formula; symmetry; case; experiment; theory; remark; result
AuBaGe₃; I4mm; -; -; DFT-r2SCAN; -; V/N 22.7 Å³/atom
NbV2Zn3; C2/m; -; -; DFT-PBEsol; -; "DOS near EF (about ±0.2 eV) 0.829 states/eV per atom; Voigt–Reuss–Hill shear modulus 56.49 GPa; Hill-averaged Young's modulus 151.5 GPa; Voigt-Reuss-Hill Poisson ratio ν_VRH 0.341; polycrystalline longitudinal elastic wave velocity vl 5.487 km/s; polycrystalline transverse sound velocity 2.694 km/s"
tristrontium diarsenide (Sr₃As₂); P3̄m1; -; -; DFT-HSE06; doubtful: it relaxed to a cell whose proportions differ from the given one's by over 8%; calculated band gap 1.69 eV
SnC₇Si₄; P1; -; -; DFT-PBEsol; -; V/N 12.7 Å³/atom
TiHf₃C₂N₂; Cmmm; -; -; LAK; -; DOS near EF (about ±0.2 eV) 0.260 states/eV per atom
HgRb₂F₆; Fm3̄m; -; -; PET-MAD-S 1.6 (machine-learned potential); -; minimum optical phonon frequency ω_min at the Γ point (imaginary modes negative) 74.48 cm⁻¹
PbGe₄; R3m; at the lattice parameters of SnGe₄; -; DFT-r2SCAN; -; "mean NN distance 2.494 Å; average nearest-neighbor distance at the 4-coordinate Pb site 2.633 Å"
Bi₂STeI₂; P3m1; -; -; DFT (LDA); -; compression modulus 26 GPa
Zn₃Be₂S₄Se; I4̄m2; -; -; DFT-HSE06; -; calculated band gap 3.87 eV
Au₃Ag₃O₄; R3̄m; -; -; SevenNet-l3i5 (machine-learned potential); -; "Voigt–Reuss–Hill shear modulus 8.19 GPa; Hill-averaged Young's modulus 23.10 GPa; c11 60.71 GPa; c12 37.54 GPa; c13 34.12 GPa; c33 52.06 GPa"
ordered In₀.₄Al₀.₆N; R3m; -; -; DFT-PBEsol; -; V/N 12.4 Å³/atom
mitrofanovite Pt3Te4; R-3m; -; Pt3Te4 (R-3m): highest zone-centre phonon 187.2 cm⁻¹ (film, Raman); r2SCAN+rVV10; without LO-TO splitting; maximum zone-center phonon frequency (no LO-TO splitting) 161 cm⁻¹
CuPd₂Ta; I4/mmm; -; -; DFT-PBEsol; -; "c13 176.8 GPa; c33 342.1 GPa; c44 107.2 GPa; Drude ħω_p (rms average over x, y and z) 3.036 eV; intraband plasma energy for polarisation parallel to the basal plane 3.236 eV; direction-averaged ρλ 20.93 10⁻¹⁶ Ω m²"
GaMoTa; I4mm; -; -; rSCAN; -; V/N 16.1 Å³/atom
InNdOSe₂; P4/nmm; -; -; PBEsol+SOC; -; magnetization M 0.58 Bohr magnetons per atom
Cu₂Ba₂STeSe; Cm; +2% biaxial (001) strain at constant perpendicular cell length; -; DFT-r2SCAN; -; minimum optical phonon frequency ω_min at the Γ point (imaginary modes negative) 26.95 cm⁻¹
tetragonal SiS2; I-42d; -; SiS2 (bulk chain structure of edge-sharing tetrahedra, Ibam): highest zone-centre phonon 630 cm⁻¹ (Raman); DFT-PBEsol; without LO-TO splitting; maximum zone-center phonon frequency (no LO-TO splitting) 541 cm⁻¹
CoHf₂N; Cmcm; -0.8% axial strain in the [010] direction; -; DFT-HSE06; -; V/N 13.7 Å³/atom
Ba₂SH₂; P3̄m1; at a pressure of 3 GPa; -; DD-r2SCANH; -; calculated band gap 3.88 eV
HfNb2O7; Pa-3; at 2 GPa; -; TPSSh; -; calculated direct band gap 4.835 eV
LaMgSi; I41md; -; -; DFT-r2SCAN; -; DOS near EF (about ±0.2 eV) 0.751 states/eV per atom
In2B4N3P3; C222; -; -; DFT (LDA); -; DOS near EF (about ±0.4 eV) 0.212 states/eV per atom
SnTi₂Ca₂SiO₁₀; C2; +2.25% biaxial (010) strain at constant perpendicular cell length; -; rigid-ion Morse (force field); -; "elastic strain energy 8.747 meV per atom; average of the two in-plane principal stresses (tension taken as positive) 4.637 GPa"
yttrium monoaluminate (YAlO₃); Imma; -3% uniaxial deformation along [100], cell otherwise fixed; "unstrained YAlO3 (Pnma): refractive index 1.97 (mean index); unstrained YAlO3 (orthorhombic distorted perovskite (Pbnm), Pnma): electronic permittivity 3.7 (single crystal, along c, 300 K, spectroscopic ellipsometry)"; DFT-PBEsol; -; "minimum optical phonon frequency ω_min at the Γ point (imaginary modes negative) 106.8 cm⁻¹; mean high-frequency relative permittivity 4.269; zero-frequency electronic refractive index (directional average) 2.066"